| formula | space group | case | theory | remark | result | expt. |
|---|---|---|---|---|---|---|
| Au3CsSe2 | P-3m1 | -2.25% biaxial strain in the (10-10) plane | PBEsol | - | unit cell dimension c 5.295 angstrom; density 8.403 g cm⁻³; mean nearest-neighbour distance 2.647 angstrom; minimum distance from Au to its nearest neighbors 2.442 angstrom; longest Au bond length in the first coordination shell 2.447 angstrom; strain perpendicular to the (10-10) plane 2.670 % | unstrained Au3CsSe2 (P-3m1): c = 5.205 Å (single crystal, single-crystal diffraction) |
| Cu2AgPt | P2/m | - | PBE | - | D(E) averaged from about 0.2 eV below to about 0.2 eV above EF 0.338 states/eV per atom; average vF 7.376 10⁵ m/s | - |
| BiBa2ScO6 | P4/mmm | - | SevenNet-0 (machine-learned potential) | - | VRH shear modulus G 67.77 GPa; Hill-averaged Young's modulus 168.3 GPa; Poisson's ratio (Voigt–Reuss–Hill average) 0.241; longitudinal wave velocity of the polycrystalline aggregate 5.459 km/s; polycrystalline transverse sound velocity 3.187 km/s; ΘD (elastic) 421.7 K | - |
| Cd5SeTe4 | Imm2 | - | HSE06@PBE | - | calculated lowest direct bandgap 1.190 eV | Cd5SeTe4 (alloy, F-43m): band gap = 1.43 eV (photoluminescence) |
| Sc2YN3 | Immm | - | PBE | - | cell length a 3.284 angstrom; b lattice parameter 4.676 angstrom; unit cell dimension c 9.874 angstrom; density 4.838 g cm⁻³; mean nearest-neighbour distance 2.280 angstrom | - |
| rock-salt rubidium hydride | Fm-3m | -1% biaxial strain in the (001) plane | LDA | - | electron effective mass m* 0.44 m_0 | - |
| breithauptite (nickel antimonide) | P6_3/mmc | started as P63/mmc | PBEsol | - | formation energy from the elements -0.32 eV per atom | formation enthalpy = -20 kcal/mol (298 K) |
| AlGa2In2P5 | F222 | - | PET-OMat-S+D3(BJ) (machine-learned potential) | - | volume 22.2 Å3/atom | - |
| Ge2SeTe | Cm | -1% biaxial strain in the (010) plane | r²SCAN | - | longest Se bond length in the first coordination shell 3.199 angstrom; strain perpendicular to the (010) plane 0.481 % | - |
| InGa3N4 | P-43m | - | PBEsol | - | second-order elastic constant C44 125.3 GPa; Poisson's ratio (Voigt–Reuss–Hill average) 0.282; empirically estimated Vickers hardness 13.22 GPa; longitudinal wave velocity of the polycrystalline aggregate 6.709 km/s; polycrystalline transverse sound velocity 3.698 km/s; ΘD (elastic) 531.2 K | - |
| FeSr2I6 | Fm-3m | at 6 GPa | LDA | - | calculated band gap 0.32 eV | - |
| antifluorite Rb2S | Fm-3m | -3% biaxial strain in the (001) plane | PBEsol | without LO-TO splitting | highest-frequency Γ mode without LO–TO splitting 167 1/cm | - |
| Sn5Cd3O8 | Fmm2 | - | rev-vdW-DF2 | - | D(E) averaged from about 0.4 eV below to about 0.4 eV above EF 0.153 states/eV per atom | - |
| NiInCo | P3m1 | on the lattice of CoAgNi | revPBE | - | D(E) averaged from about 0.4 eV below to about 0.4 eV above EF 1.111 states/eV per atom; largest local magnetic moment (spin contribution) 1.526 Bohr magnetons | - |
| HgZnS2 | P3m1 | - | Stillinger-Weber (force field) | - | volume 22.3 Å3/atom | - |
| B2 MgGd | Pm-3m | - | PBEsol | - | largest local magnetic moment (spin contribution) 6.960 Bohr magnetons; Poisson's ratio (Voigt–Reuss–Hill average) 0.279 | - |
| Mo2S3Se | - | 2D slab, +1% biaxial strain in its plane | revPBE | doubtful | conduction band minimum below the vacuum level 3.81 eV | - |
| GeSi3 | P3m1 | at 1 GPa | revPBE | - | volume 21.2 Å3/atom | - |
| cubic perovskite rubidium magnesium fluoride | - | - | PBE | - | volume 14.1 Å3/atom | - |
| IrTaO4 | P2_1/c | - | PBEsol | - | calculated lowest direct bandgap 0.304 eV | - |
| GeSiO4 | Cmmm | - | HSEsol | - | calculated band gap 4.65 eV | - |
| Al2GaN3 | Cm | Cm order with 50% unlike pairs | PBE | - | energy difference ΔE with respect to the Cm arrangement having 39% dissimilar-atom pairs -1.575 meV per atom | - |
| anatase titanium dioxide | - | +1.2% biaxial strain in the (001) plane | PET-OMAD-S (machine-learned potential) | - | volume 11.4 Å3/atom | unstrained TiO2 (I41/amd): volume = 12.01 Å³/atom (diffraction) |
| Hf2Ti3O10 | R-3m | at 15 GPa | r²SCAN+rVV10 | - | calculated band gap 1.95 eV | - |